Calculated properties

Compound  Space group  Case  Functional  Remark  Result  experiment
monoclinic O4 Se1 Te1  P2<sub>1</sub>  -  HSE06+D3  -  static dielectric constant 23.7  -
C2H  R-3m  -  a calculation of effective masses (r²SCAN on HSE06+D3's structure, without spin-orbit coupling)  or more  hole mass in the heaviest direction 50 mₑ  -
hexagonal Sb1 Se2 Tl1  P6<sub>3</sub>mc  -  r²SCAN with spin-orbit coupling  -  band gap with spin-orbit coupling in r2SCAN 0.00 eV  Sb1 Se2 Tl1 (monoclinic, P21): band gap = 0.82 eV (single crystal)
monoclinic As4 Na2 Sn1 Zn3  Cm  -  DFT-r2SCAN  -  width of the hyperbolic range of photon energy 0.00 eV; chroma C* 2; lightness L* 66; redness a* 1; yellowness b* -2; share of sunlight that a flat surface absorbs 66 %  -
orthorhombic Mo2 Sn1 Ta4 Zn1  Pmmm  -  DFT-r2SCAN  -  formation energy 0.02 eV per atom  -
Na5CaRh2Ge2  P4mm  -  DFT-r2SCAN  -  width of the hyperbolic range of photon energy 0.00 eV; chroma C* 6; lightness L* 78; redness a* -2; yellowness b* 6; least plasma energy over polarisations 2.95 eV  -
BaOs4Sb12  Im-3  -  PBEsol, Reuss's bound at 300 K  -  Reuss bulk modulus at 300 K by PBEsol 104.4 GPa  -
Sm3TaO7  C2221  -  DFT-r2SCAN  -  bulk modulus 145 GPa  -
orthorhombic Ca1 Hg1 Na1  Pnma  wavelength: 350, thickness: 10  DFT-PBEsol  -  yellowness b* 1; chroma C* 1; share of sunlight that a flat surface absorbs 26 %; transmittance of daylight through a film 10 nm thick 46 %; width of the hyperbolic range of photon energy 0.00 eV; contrast of the reflectance between polarisations at 350 nm 7 points  -
orthorhombic Ba2 O2 Sr1  Cmcm  -  DFT-r2SCAN  -  theoretical band gap 0.00 eV  -
tetragonal Ag16 O5  P-42m  -  a learned potential, on a structure that the potential relaxed and DFT didn't  -  volume by a learned potential, on a structure that it relaxed and DFT didn't 16.96 Å³ per atom; formation energy by a learned potential, on a structure that it relaxed and DFT didn't -0.012 eV per atom; energy above rivals by a learned potential, on a structure that it relaxed and DFT didn't 55 meV per atom  -
trigonal Bi2 I1 In1 Se4  P3m1  -  r²SCAN+rVV10  -  density 6.78 g/cm³; cohesive energy 3.02 eV/atom  -
K3ICl4  P-3m1  gap: HSE06, wavelength: 589, thickness: 500  PBE with independent particles and HSE06's gap, where absorption reaches 1 per μm  -  photon energy at which absorption reaches 1 per μm 4.61 eV  -
monoclinic Cs1 Sb2 Zn1  P2<sub>1</sub>/c  -  DFT-r2SCAN  -  formation energy -0.37 eV per atom  -
monoclinic Cs1 O2 P1 S1  P2<sub>1</sub>/c  -  DFT-r2SCAN  -  electronic permittivity by r2SCAN 2.84  -
TlAuCl4  C2/c  -  r²SCAN+rVV10  -  density 5.54 g/cm³; energy above competing phases 41 meV/atom; cohesive energy 2.66 eV/atom  -
rhombohedral Na2 O3 Pb2  R32  -  DFT-r2SCAN  -  formation energy -1.32 eV per atom  -
trigonal Ag1 Li4 Pt1  P-3m1  -  phonons alone in r²SCAN, at 300 K  -  mean free path of electrons at 300 K in r2SCAN 13.7 nm  -
monoclinic Cr1 I3 Rb1  C2/c  -  r²SCAN+rVV10  -  mean electron effective mass 2.89 electron masses  -
BaAlSnH  P3m1  -  DFT-r2SCAN  -  formation energy -0.62 eV per atom  -
inverse spinel MgIn<sub>2</sub>O<sub>4</sub>  Imma  -  DFT-HSE06  -  volume 12.5 Å³ per atom  -
orthorhombic I4 In1 La1  Amm2  -  r²SCAN+rVV10  -  net magnetic moment 0.00 μB per atom  -
cubic Al3 Pt2 Zn1  Pn-3m  -  r²SCAN+rVV10  -  width of the hyperbolic range of photon energy 0.00 eV; least plasma energy over polarisations 6.96 eV  -
tetragonal As2 Zn1  I4<sub>1</sub>22  -  DFT-HSE06  -  theoretical band gap 1.10 eV  As2 Zn1 (P21/c): band gap = 1.05 eV (a direct gap, at an unstated temperature, from exciton absorption spectra)
In2S  P-3m1  -  r²SCAN+rVV10  -  net magnetic moment 0.00 μB per atom  -
hexagonal Al1 Ir1 Sr2  P-6m2  -  DFT-r2SCAN  -  net magnetic moment 0.00 μB per atom  -
tetragonal Sn3 Sr1  P4mm  -  linear response in r²SCAN  -  electron-phonon coupling λ in r2SCAN 0.74  -
orthorhombic C1 Mo2 Si1 V1  Cmcm  -  DFT-r2SCAN  -  density 7.48 g/cm³; energy above competing phases 104 meV/atom; cohesive energy 6.01 eV/atom; states at Fermi level 0.75 per eV per atom  -
ZnInGaO4  R3m  -  DFT-HSE06  -  theoretical least direct gap 3.01 eV  ZnInGaO4 (R-3m): band gap = 3.5 eV (single crystal)
orthorhombic Ga2 Ir1  Cmcm  -  PBEsol, quasi-harmonic to first order  -  mean linear thermal expansion from 300 to 1000 K by PBEsol 10.6 10⁻⁶/K; mean linear thermal expansion at 300 K by PBEsol 10.2 10⁻⁶/K; mean Grüneisen parameter at 300 K by PBEsol 2.07; thermal pressure coefficient at 300 K by PBEsol 5.36 MPa/K  -
Li2CuVO4  I-42m  -  r²SCAN+rVV10  -  formation energy -2.17 eV per atom  -
rhombohedral Cl6 Cu1 Na2 Sb1  R3  -  r²SCAN+rVV10, for one domain at 0 K  -  size of the longitudinal piezoelectric coefficient d along c 16.3 pC/N  -